With MEAM (force field), we obtain for Ti [Fm-3m] an isotropic shear modulus μ (Hill approximation) of 41.97 GPa, a VRH-averaged elastic modulus E of 111.6 GPa, an energy relative to the P6/mmm phase of -49.85 meV per atom, an isotropic Poisson ratio (VRH) of 0.329, an aggregate compressional wave velocity VP of 6.004 km s⁻¹ and a S-wave velocity of the polycrystalline material of 3.029 km s⁻¹. As measured, Ti (P63/mmc) has a shear modulus of 44 GPa, a Young's modulus of 110 GPa (approximate), a Poisson's ratio of 0.34 (>99% purity) and a longitudinal speed of sound of 6.07 km/s (polycrystal, 295 K). As measured, Ti (phase not stated) has a transverse speed of sound of 3.125 km/s (polycrystal, 293 K, isotropic, unbounded solid).

With MACE-MPA-0 (machine-learned potential), we obtain for Ba2PSbO6 [Fm-3m, #225] an isotropic shear modulus μ (Hill approximation) of 48.45 GPa, a VRH-averaged elastic modulus E of 129.2 GPa, an elastic modulus C11 of 174.6 GPa, an elastic modulus C12 of 106.6 GPa and an elastic modulus C44 of 61.43 GPa.

With LDA, we obtain for tiemannite (HgSe) an isotropic shear modulus μ (Hill approximation) of 14.48 GPa, a VRH-averaged elastic modulus E of 40.10 GPa, an elastic modulus C11 of 67.64 GPa, an elastic modulus C12 of 52.93 GPa, an elastic modulus C44 of 22.73 GPa and an isotropic Poisson ratio (VRH) of 0.384. As measured, it has a shear modulus of 14.8 GPa (isotropic average of measured elastic constants), a C11 of 59.5 GPa (single crystal, 298 K), a C12 of 51.9 GPa, a C44 of 22.7 GPa (ultrasonic wave velocities) and a Poisson's ratio of 0.361 (isotropic average of measured elastic constants).

With PBE, we obtain for As [Pm-3m, #221] (remark: doubtful: the k-mesh, or the interpolation on it, may be too coarse) an isotropic shear modulus μ (Hill approximation) of 40.69 GPa, a VRH-averaged elastic modulus E of 104.1 GPa, an elastic modulus C11 of 175.6 GPa and an elastic modulus C12 of 30.04 GPa. In experiments on As (R-3m), the Young's modulus is 75.8 GPa.

Calculations on TaNbSi [P3m1, #156] with PET-OMAD-S (machine-learned potential) yield an isotropic shear modulus μ (Hill approximation) of 54.23 GPa, a VRH-averaged elastic modulus E of 146.8 GPa, an elastic modulus C11 of 230.4 GPa, an elastic modulus C12 of 103.8 GPa, an elastic modulus C13 of 145.0 GPa and an elastic modulus C33 of 275.9 GPa.

Calculations on MgCdZn2O4 [Cm, #8] with MACE-MPA-0 (machine-learned potential) yield an isotropic shear modulus μ (Hill approximation) of 31.71 GPa and a VRH-averaged elastic modulus E of 86.52 GPa.

With PBEsol, we obtain for Ge5C3 [P-43m, #215] an isotropic shear modulus μ (Hill approximation) of 99.04 GPa, a VRH-averaged elastic modulus E of 238.7 GPa, an elastic modulus C11 of 234.4 GPa, an elastic modulus C12 of 85.07 GPa, an elastic modulus C44 of 119.7 GPa and an isotropic Poisson ratio (VRH) of 0.205.

Calculations on Ge9Si5 [R3m, #160] with GFN1-xTB (tight binding) yield an isotropic shear modulus μ (Hill approximation) of 37.70 GPa, a VRH-averaged elastic modulus E of 96.61 GPa, an elastic modulus C11 of 129.3 GPa, an elastic modulus C12 of 49.05 GPa and an elastic modulus C13 of 42.96 GPa.

Calculations on Sn2SSe [P4/mmm, #123] with r2SCAN yield an isotropic shear modulus μ (Hill approximation) of 31.95 GPa, a VRH-averaged elastic modulus E of 80.34 GPa, an elastic modulus C11 of 96.03 GPa, an elastic modulus C12 of 56.11 GPa, an elastic modulus C13 of 13.62 GPa and an elastic modulus C33 of 138.2 GPa.

Calculations on ScGaO3 [R3c, #161] with MACE-MPA-0 (machine-learned potential) yield an isotropic shear modulus μ (Hill approximation) of 75.17 GPa, a VRH-averaged elastic modulus E of 196.3 GPa, an elastic modulus C11 of 303.6 GPa, an elastic modulus C12 of 149.8 GPa, an elastic modulus C13 of 99.75 GPa and an elastic modulus C33 of 237.5 GPa.

Calculations on BiRuAl2O6 [R3, #146] with SevenNet-l3i5 (machine-learned potential) yield an isotropic shear modulus μ (Hill approximation) of 72.84 GPa, a VRH-averaged elastic modulus E of 190.2 GPa, an elastic modulus C11 of 300.6 GPa, an elastic modulus C12 of 151.0 GPa, an elastic modulus C13 of 94.74 GPa and an elastic modulus C33 of 222.3 GPa.

Calculations on In5ScN6 [R3, #146] with SevenNet-l3i5 (machine-learned potential) yield an isotropic shear modulus μ (Hill approximation) of 46.30 GPa, a VRH-averaged elastic modulus E of 123.8 GPa, an elastic modulus C11 of 192.7 GPa, an elastic modulus C12 of 102.3 GPa, an elastic modulus C13 of 87.08 GPa and an elastic modulus C33 of 196.3 GPa.

Calculations on KScZr2O6 [Pmm2, #25] with MACE-MPA-0 (machine-learned potential) yield an isotropic shear modulus μ (Hill approximation) of 25.54 GPa, a VRH-averaged elastic modulus E of 70.53 GPa, an isotropic Poisson ratio (VRH) of 0.381, an aggregate compressional wave velocity VP of 5.715 km s⁻¹, a S-wave velocity of the polycrystalline material of 2.507 km s⁻¹ and a ΘD (elastic) of 343.1 K.

With PET-OMat-S (machine-learned potential), we obtain for B2 RuAl an isotropic shear modulus μ (Hill approximation) of 95.82 GPa, a VRH-averaged elastic modulus E of 247.0 GPa, an elastic modulus C11 of 282.0 GPa, an elastic modulus C12 of 151.3 GPa, an elastic modulus C44 of 123.9 GPa and an isotropic Poisson ratio (VRH) of 0.289. Experiment gives RuAl (Pm-3m) a shear modulus of 106 GPa (polycrystal, experimental column of Table 8), a Young's modulus of 267 GPa (B2) and a Poisson's ratio of 0.28 (polycrystal, experimental column of Table 8).

With SevenNet-0 (machine-learned potential), we obtain for LuTaSe4 [P-4m2, #115] an isotropic shear modulus μ (Hill approximation) of 18.15 GPa, a VRH-averaged elastic modulus E of 50.47 GPa, an elastic modulus C11 of 117.5 GPa, an elastic modulus C12 of 83.95 GPa, an elastic modulus C13 of 45.55 GPa and an elastic modulus C33 of 112.7 GPa.

With PBE, we obtain for ScInN2 [P4/mmm, #123] an isotropic shear modulus μ (Hill approximation) of 111.5 GPa, a VRH-averaged elastic modulus E of 276.6 GPa, an elastic modulus C11 of 354.3 GPa, an elastic modulus C12 of 66.85 GPa and an elastic modulus C13 of 120.1 GPa.